## In2TeSe, 2D slab
DFT-HSE06 results
computed Eg: 1.87 eV

## rhombohedral AsI3 (R-3)
r2SCAN+D3(BJ) results
electron effective mass: 0.69 m0

## hcp Mg (P6_3/mmc), +2.25% axial strain in the [11-20] direction
LAK results
frequency of the lowest Γ-point optical mode (negative values denote imaginary frequencies): 132.6 cm⁻¹

## cubic Cd3P2 (Ia-3)
PBE+D3(BJ) results
remark: doubtful: the gap is so narrow that the bands may be crossed or inverted
computed minimum direct band gap: 0.022 eV
lab value: Cd3P2 (tetragonal, P42/nmc): band gap 0.5 eV (approximate value)

## orthorhombic In2Sc3N5 (Immm)
DFT-PBE results
mh* (harmonic average over directions): 0.518 m0

## TiSe2, sheet, -0.5% biaxial strain in its plane
revPBE results
work function: 5.22 eV

## SnSi5 (Imm2), at 1 GPa
DFT-PBEsol results
frequency of the lowest Γ-point optical mode (negative values denote imaginary frequencies): 81.46 cm⁻¹

## tetragonal Pb5STe4 (I4/mmm), +2% isotropic strain within the (001) plane
DFT-HSE06 results
computed Eg: 0.86 eV

## rhombohedral VScAs2 (R-3m)
DFT-PBEsol results
total magnetic moment per atom: 0.39 μ_B/atom

## tetragonal MgKSb (P4/nmm), same cell size and shape as KMgBi
GW (G₀W₀@PBE) results
computed minimum direct band gap: 1.605 eV

## monoclinic Co2RhIr (Cm), -2% axial strain in the [010] direction
optB86b-vdW results
D(E) averaged from about 0.2 eV below to about 0.2 eV above EF: 1.456 states/eV per atom
mean magnitude of the group velocity on the Fermi surface: 3.113 10⁵ m/s
spin polarisation near the Fermi level: -0.74 %
max. atomic spin moment ms: 0.994 Bohr magnetons

## c-Si
GFN1-xTB (tight binding) results
volume: 22.0 Å³ per atom
lab value: volume 20.02 Å³/atom (diffraction)

## tetragonal AlGa7P8 (P-4m2), -2.4% isotropic strain within the (001) plane
DFT-PBEsol results
lattice strain Δd/d0 of the (001) planes: 2.156 %

## α-AlH3, -1.6% isotropic strain within the (0001) plane
HSEsol results
computed Eg: 3.22 eV
lab value: unstrained AlH3 (R-3c): optical gap 3.72 eV (powder, UV-vis diffuse reflectance absorption edge)

## WVS4 (Cmmm)
DFT (LDA) results
total magnetic moment per atom: 0.00 μ_B/atom

## Li2VNbO6 (Amm2)
DFT-PBE results
remark: doubtful
electron effective mass: 5.55 m0

## CuGaO2 (P3m1), -0.5% biaxial strain in the (0001) plane
DFT (LDA) results
D(E) averaged from about 0.4 eV below to about 0.4 eV above EF: 0.416 states/eV per atom
max. atomic spin moment ms: 0.000 Bohr magnetons

## hexagonal MoNbN2 (P-6m2), +1% isotropic strain within the (0001) plane
SevenNet-0 (machine-learned potential) results
volume: 10.9 Å³ per atom

## EuCo2P2 (I4/mmm)
PET-OMat-S (machine-learned potential) results
remark: doubtful: it relaxed to a cell whose proportions differ from the given one's by over 8%
volume: 15.5 Å³ per atom

## WC-type MoP, -0.8% axial strain in the [0001] direction
optB88-vdW results
computed Eg: 0.00 eV
lab value: unstrained MoP (P-6m2): band gap 0 eV (a metal, no gap)

## orthorhombic CuAg2Co (Ama2), +2% axial strain in the [010] direction
EAM (force field) results
volume: 14.7 Å³ per atom

## tetragonal NbScSrBaO6 (P4/nmm), -3.6% axial strain in the [110] direction
PET-OMAD-S (machine-learned potential) results
volume: 13.2 Å³ per atom

## NiSb2Te4, 2D slab, +1% in-plane biaxial strain
DFT-PBEsol results
computed Eg: 0.00 eV

## monoclinic AlGa2GdO6 (Cm), same cell size and shape as InGa2AlO6
DFT-PBEsol results
computed Eg: 2.75 eV

## hexagonal Ga2TeSe (P6_3mc)
vdW-DF-C09 results
volume: 27.7 Å³ per atom

## trigonal Ti3SrBa2O9 (P3m1)
rigid-ion Morse (force field) results
remark: doubtful
volume: 12.6 Å³ per atom

## hexagonal MoWSe4 (P-6m2), +0.8% isotropic strain within the (0001) plane
rev-vdW-DF2 results
E_strain: 1.664 meV per atom
mean in-plane stress (negative in compression): 1.696 GPa

## VZrP2Cl2, 2D slab
revPBE results
computed Eg: 0.00 eV

## monoclinic SnSi5C6 (Cm)
DFT-PBE results
computed Eg: 0.89 eV

## rhombohedral Ni3S2
DFT-PBEsol results
D(E) averaged from about 0.2 eV below to about 0.2 eV above EF: 0.386 states/eV per atom

## tetragonal RuHfSr2O6 (I4/m)
DFT-r2SCAN results
remark: doubtful: it includes the strain energy of another functional's geometry
ΔHf: -2.91 eV/atom

## Na3As-type Na3Sb, +1.6% isotropic strain within the (0001) plane
DFT-PBEsol results
a-axis length: 5.401 Å
lattice parameter c: 9.428 Å
density ρ: 2.660 g/cc
⟨dNN⟩: 3.124 Å
shortest Sb–neighbor distance in the first coordination shell: 3.118 Å
d_max from Sb to its first coordination shell: 3.497 Å
lab value: unstrained Na3Sb (Na3As type, P63/mmc): a = 5.355, c = 9.496 Å; unstrained Na3Sb (hexagonal, P63/mmc): density 2.67 g/cm³ (calculated density)